Q: What does DFT (PBEsol) give for zinc-blende Si0.5Ge0.5 [F-43m, No. 216]?
A: The shear modulus (Hill average) is 53.66 GPa, the Young's modulus (Hill average) is 130.5 GPa, the elastic constant C11 is 130.0 GPa, the elastic constant C12 is 49.89 GPa and the elastic constant C44 is 65.29 GPa.

Q: What does r2SCAN meta-GGA give for Ba4Zr3SnO12 [P4/mmm, No. 123] (remark: without LO-TO splitting)?
A: The highest zone-center phonon frequency is 721 cm⁻¹.

Task: estimate the B3LYP result for Pb3ZrTi2O9 [P4mm].
Answer: calculated smallest direct gap 4.436 eV

Q: What does DFT (PBE) give for an ultrathin sheet of AlIn4GaTe3Se3 (ε_biax = -1.5% in plane) (remark: doubtful)?
A: The electron affinity is 3.75 eV.

Q: What does DFT (PBEsol) give for SrSnO3 [R-3] (-1% uniaxial strain along [0001])?
A: The volume is 14.6 Å³ per atom.
As measured, unstrained SrSnO3 (Pnma) has a volume of 13.13 Å³/atom (diffraction).

Task: estimate the DFT (PBEsol) result for an ultrathin sheet of VSnS4 (ε_biax = +1% in plane).
Answer: density of states within about 0.2 eV of the Fermi level 0.415 states/eV per atom, spin polarisation near the Fermi level 53.83 %, largest spin moment on one atom 0.623 μB, energy relative to the unstrained cell 1.921 meV/atom and mean in-plane stress, positive in tension 0.867 N/m

Q: What does PET-MAD-S 1.6 (machine-learned potential) give for MgZn2O3 [P3m1, No. 156] (+0.75% biaxial strain parallel to (0001))?
A: The lowest optical phonon at the zone centre (negative if imaginary) is 83.28 cm⁻¹.

Task: estimate the DFT (PBE) result for InB3N4 [P-6m2].
Answer: volume 11.3 Å³ per atom